First-principles data

Task: estimate the DFT (PBEsol) result for cubic Cr (No. 229).
Answer: volume 11.1 Å³ per atom
When it is measured, the volume is 11.99 Å³/atom (diffraction).

Task: estimate the DFT (PBE) result for tetragonal Sr2VNbO6 (strontium vanadium niobium oxide) (No. 123).
Answer: density of states within about 0.2 eV of the Fermi level 0.281 states/eV per atom, spin polarisation near the Fermi level 52.17 % and largest spin moment on one atom 1.492 μB

Q: What does PBE+D3(BJ) give for 2H-WSe2 (P63/mmc) (-3% biaxial strain in the (0001) plane)?
A: The calculated smallest direct gap is 1.595 eV.
Experiment gives unstrained WSe2 (2H, P63/mmc) a smallest direct gap of 1.73 eV.

Q: What does DFT-LDA give for tetragonal La2ScFeO6 (lanthanum scandium iron oxide) (No. 123)?
A: The net moment is 0.23 μB per atom.

Task: estimate the DFT (PBE) result for Zn3Ge2 (P4/mbm) (at 4 GPa).
Answer: density of states within about 0.2 eV of the Fermi level 0.368 states/eV per atom

Task: estimate the rev-vdW-DF2 result for rock-salt HfN (No. 225).
Answer: energy of formation -2.02 eV per atom
Experiment gives HfN (Fm-3m) a formation enthalpy of -88.2 kcal/mol, or -1.91 eV/atom (B1, 298 K).

Q: What does r²SCAN+rVV10 give for MgSO (R3m) (-0.8% biaxial strain in the (0001) plane)?
A: The energy relative to the unstrained cell is 1.022 meV/atom and the mean in-plane stress, positive in tension is -1.230 GPa.

Task: estimate the DFT (PBEsol) result for rhombohedral ZnGaPS (No. 160) ((0001) biaxial strain, ε = -1.5%) (remark: without LO-TO splitting).
Answer: top optical phonon 383 cm⁻¹

Task: estimate the MACE-MPA-0 (machine-learned potential) result for trigonal Li2SnN2 (lithium tin nitride) (No. 164) (+1.12% shear deformation between [0001] and [1-100]).
Answer: lowest optical phonon at the zone centre (negative if imaginary) 210.1 cm⁻¹

Task: estimate the DFT (PBE) result for rhombohedral Cd2SeTe (No. 160).
Answer: elastic constant C33 66.05 GPa and elastic constant C44 12.07 GPa

Q: What does DFT (PBE) give for orthorhombic In3GaAs4 (indium gallium arsenide) (No. 38) (at a pressure of 4 GPa)?
A: The volume is 26.3 Å³ per atom.

Q: What does PET-OMat-S (machine-learned potential) give for monoclinic Hf2ZrMoN4 (hafnium zirconium molybdenum nitride) (No. 10)?
A: The lowest optical phonon at the zone centre (negative if imaginary) is -98.52 cm⁻¹.